{"compound": "trigonal Te", "space_group": "P3121", "experiment": "volume 33.77 Å³/atom (diffraction)", "method": "DFT (PBE)", "volume [Å³ per atom]": 34.4}